Compound; Space group; Case; Functional; Remark; Calculated band gap [eV]; measured
monoclinic La₂Pd₂ZnSn; Pc; under biaxial strain of -1.2% in the (100) plane; DFT (r2SCAN); -; 0.0; -
Mg3ZnS3Se; Pmm2; -2% biaxial strain in the (001) plane; WC; -; 2.5; -
cubic K₆NBr₃; Fm-3m; -; r2SCAN+D3(BJ); doubtful: so small a gap may close between the k-points; 0.0; -
orthorhombic tantalum(V) oxide (Ta₂O₅); Cmmm; -; HSE06@PBE; -; 4.0; Ta2O5 (phase not stated): band gap 4.0 eV
Ru2IrCo; P3m1; +2% biaxial strain in the (0001) plane; DFT (PBE); -; 0.0; -
tetragonal Li₂CdSiTe₄; I-4; shear strain of +6.75% between the [100] and [001] directions; hybrid DFT (HSE06); -; 2.2; -
Hf2Ta3N5; R-3m; on the lattice of Hf2W3N5; DFT (PBEsol); -; 0.0; -
pyrite-type PtSb2; Pa-3; -; LAK; doubtful: so small a gap may close between the k-points; 0.1; band gap 0.1 eV (indirect, approximate, optical absorption)
cubic BZO; Pm-3m; under biaxial strain of +3% in the (001) plane; GW (G₀W₀@PBEsol); -; 4.4; unstrained BaZrO3 (cubic perovskite, Pm-3m): band gap 5.3 eV
trigonal CsKHfF₆; P3m1; -; DFT (r2SCAN); -; 8.2; -
Ba2SnTiO6; P4/mmm; +1% uniaxial strain along [100]; PBEsol0; -; 4.0; -
trigonal La₃Ti₂AlO₉; P-3m1; shear strain of +3% between the [0001] and [11-20] directions; DFT (PBE); -; 0.0; -
monoclinic HfTaPd₂Si₄; Pm; under biaxial strain of +2% in the (100) plane; TPSS; -; 0.0; -
zinc-blende AlP; F-43m; -; RPBE; -; 1.7; band gap 2.45 eV (zincblende, 298 K, indirect)
tetragonal Ag₂Li₂OI₂; I4/mmm; -; DFT (PBEsol); -; 0.8; -
hexagonal Ti₂PBr; P-6m2; -; DFT (PBE); -; 0.0; -
tetragonal ordered Sr₀.₅Ca₀.₅TiO₃; P4mm; -; DFT (r2SCAN); -; 2.3; -
Hf2ZrSnS8; P2/m; +1.2% biaxial strain in the (001) plane; DFT (PBE); -; 0.0; -
rhombohedral ordered Mg₀.₅Zn₀.₅O; R-3m; -; AM05; -; 2.5; Mg0.5Zn0.5O (alloy, P63mc): band gap 4.5 eV (film)
gamma-TiCu; P4/nmm; +1.5% strain along the [110] axis, no transverse cell relaxation; revTPSS; -; 0.0; -
orthorhombic LaPt₂GeSn; Pmm2; +1.5% uniaxial deformation along [001]; DFT (PBEsol); -; 0.0; -
rhombohedral CaBi₂SnO₆; R-3; under biaxial strain of -1.5% in the (0001) plane; hybrid DFT (HSE06); -; 3.8; -
monoclinic ordered W₀.₅Mo₀.₅SSe; Cm; -; DFT (PBE); -; 0.8; W0.5Mo0.5SSe (alloy, P63/mmc): optical gap 1.74 eV (nanostructure, UV-Vis absorbance)
orthorhombic Ga₃As₂Sb; Imm2; -; PBE0; -; 1.7; -